We ran r2SCAN on intermetallic AgAl$_3$ [Cmmm, No. 65] (in the CuAl$_3$ lattice) and found that its density of states within about 0.2 eV of the Fermi level is 0.329 states/eV per atom. We ran rSCAN on intermetallic CaZn$_5$ [P6/mmm, No. 191] and found that its density of states within about 0.2 eV of the Fermi level is 0.311 states/eV per atom. When V6SiAs [Pm-3] (-1.5% uniaxial strain along [001]) is calculated with SCAN, the density of states within about 0.2 eV of the Fermi level is 0.960 states/eV per atom. When TaPt$_2$Se$_6$ (tantalum platinum selenide) [C2/m, No. 12] is calculated with optB88-vdW, the density of states within about 0.2 eV of the Fermi level is 0.496 states/eV per atom. When BaSrRu2O6 [Amm2] (-2.4% biaxial strain in the (001) plane) is calculated with PBEsol, the density of states within about 0.2 eV of the Fermi level is 0.652 states/eV per atom, the energy relative to the unstrained cell is 15.58 meV/atom and the mean in-plane stress, positive in tension is -8.137 GPa. When intermetallic Ta$_2$Mo [P$\bar{3}$m1, No. 164] is calculated with PBEsol, the density of states within about 0.2 eV of the Fermi level is 0.941 states/eV per atom and the mean Fermi velocity is 4.599 10⁵ m/s. We ran PBE on Ge$_3$PtSSe$_3$ [R3m, No. 160] and found that its density of states within about 0.2 eV of the Fermi level is 0.654 states/eV per atom. We ran LDA on Ga$_2$GeIn$_2$Te$_5$ [R3m, No. 160] (biaxial ε$_∥$ = -1.5%, (0001) plane) and found that its density of states within about 0.2 eV of the Fermi level is 0.418 states/eV per atom. When MnNiSSe [Pmc2$_1$, No. 26] (under uniaxial strain of -0.5% in the [100] direction) is calculated with LDA, the density of states within about 0.2 eV of the Fermi level is 0.428 states/eV per atom, the spin polarisation near the Fermi level is 76.90 % and the largest spin moment on one atom is 3.603 μB. When LuRh$_3$B$_2$ (lutetium rhodium boride) [P6/mmm, No. 191] is calculated with PBE, the density of states within about 0.2 eV of the Fermi level is 0.393 states/eV per atom. When eta2-AlCu [C2/m, No. 12] (biaxial ε$_∥$ = +3%, (001) plane) is calculated with WC, the density of states within about 0.2 eV of the Fermi level is 0.214 states/eV per atom. We ran LDA on Bi$_3$In$_4$P [Amm2, No. 38] (under uniaxial strain of -0.5% in the [010] direction) and found that its density of states within about 0.2 eV of the Fermi level is 0.433 states/eV per atom, its energy relative to the unstrained cell is 0.015 meV/atom and its uniaxial stress, positive in tension is -0.078 GPa. When MnBi [P63/mmc] is calculated with LDA+SOC, the density of states within about 0.2 eV of the Fermi level is 0.611 states/eV per atom and the largest spin moment on one atom is 3.314 μB. Experimentally, it has an ordered moment of 3.5 μB (single crystal, for Mn, 300 K, single-crystal neutron diffraction). When intermetallic Mn$_6$IrPd [P$\bar{6}$m2, No. 187] is calculated with LDA, the density of states within about 0.2 eV of the Fermi level is 0.755 states/eV per atom. We ran RPBE on CdHgSTe [P4/mmm, No. 123] (pressurized to 3 GPa) and found that its density of states within about 0.2 eV of the Fermi level is 0.262 states/eV per atom and its mean Fermi velocity is 6.737 10⁵ m/s. We ran rSCAN on intermetallic NbRu$_2$Ti [Fm$\bar{3}$m, No. 225] (remark: doubtful) and found that its density of states within about 0.2 eV of the Fermi level is 0.787 states/eV per atom. We ran SCAN on NaRu3Si2 [P6/mmm] and found that its density of states within about 0.2 eV of the Fermi level is 0.720 states/eV per atom, its spin polarisation near the Fermi level is -23.91 % and its largest spin moment on one atom is 0.741 μB. We ran r²SCAN+SOC on intermetallic HgIn [R$\bar{3}$m, No. 166] (biaxial ε$_∥$ = -2.4%, (0001) plane) and found that its density of states within about 0.2 eV of the Fermi level is 0.386 states/eV per atom, its mean Fermi velocity is 13.08 10⁵ m/s, its energy relative to the unstrained cell is 4.217 meV/atom and its mean in-plane stress, positive in tension is -1.286 GPa. When TiWIr3Ni3 [Pmm2] is calculated with LDA, the density of states within about 0.2 eV of the Fermi level is 0.585 states/eV per atom. We ran r2SCAN on TiPdSi$_2$ (titanium palladium silicide) [P2$_1$/m, No. 11] (pressurized to 9 GPa) and found that its density of states within about 0.2 eV of the Fermi level is 0.281 states/eV per atom. When NbS$_2$Se$_2$W [P3m1, No. 156] is calculated with optB88-vdW, the density of states within about 0.2 eV of the Fermi level is 0.477 states/eV per atom. We ran PBEsol on Hf$_2$ZrMoN$_4$ (hafnium zirconium molybdenum nitride) [P3m1, No. 156] (+2.4% [11$\bar{2}$0] uniaxial strain, lateral dimensions fixed) and found that its density of states within about 0.2 eV of the Fermi level is 0.388 states/eV per atom, its energy relative to the unstrained cell is 8.167 meV/atom and its uniaxial stress, positive in tension is 9.967 GPa. When MoSi2-type AlAu$_2$ [I4/mmm, No. 139] is calculated with PBEsol, the density of states within about 0.2 eV of the Fermi level is 0.235 states/eV per atom and the mean Fermi velocity is 11.59 10⁵ m/s. We ran PBE+rVV10L on intermetallic FeMn$_3$Zn$_4$ [P4/mmm, No. 123] (biaxial ε$_∥$ = +1%, (001) plane) and found that its density of states within about 0.2 eV of the Fermi level is 0.624 states/eV per atom, its spin polarisation near the Fermi level is -38.83 % and its largest spin moment on one atom is 2.868 μB. When CrIr3 [Pm-3m] is calculated with PBEsol, the density of states within about 0.2 eV of the Fermi level is 0.712 states/eV per atom, the mean Fermi velocity is 5.541 10⁵ m/s, the spin polarisation near the Fermi level is 40.16 % and the largest spin moment on one atom is 1.616 μB. We ran PBEsol on GeNi$_4$Si$_3$ [Pm, No. 6] and found that its density of states within about 0.2 eV of the Fermi level is 0.254 states/eV per atom. When HfTiTe$_4$ (hafnium titanium telluride) [P$\bar{3}$m1, No. 164] is calculated with LDA, the density of states within about 0.2 eV of the Fermi level is 0.411 states/eV per atom. We ran PW91 on Ni$_2$InSb (nickel indium antimonide) [Immm, No. 71] (pressurized to 6 GPa) and found that its density of states within about 0.2 eV of the Fermi level is 0.527 states/eV per atom and its mean Fermi velocity is 4.752 10⁵ m/s. When intermetallic MnPdNi$_6$ [P4/mmm, No. 123] is calculated with revPBE, the density of states within about 0.2 eV of the Fermi level is 1.281 states/eV per atom, the spin polarisation near the Fermi level is -56.54 % and the largest spin moment on one atom is 3.249 μB. When GeTe [P6$_3$/mmc, No. 194] is calculated with PBE (remark: doubtful), the density of states within about 0.2 eV of the Fermi level is 0.112 states/eV per atom. When BiGaIn$_2$P$_2$ [P3m1, No. 156] is calculated with LDA, the density of states within about 0.2 eV of the Fermi level is 0.033 states/eV per atom. When L10 FeNi [P4/mmm, No. 123] is calculated with PBEsol, the density of states within about 0.2 eV of the Fermi level is 0.636 states/eV per atom, the mean Fermi velocity is 4.565 10⁵ m/s, the spin polarisation near the Fermi level is -31.71 %, the largest spin moment on one atom is 2.533 μB and the energy relative to the CuPt type structure is -65.75 meV/atom. In experiments on Fe0.5Ni0.5 (alloy, Fm-3m), the ordered moment is 2.6 μB (for Fe, neutron diffraction and magnetometry).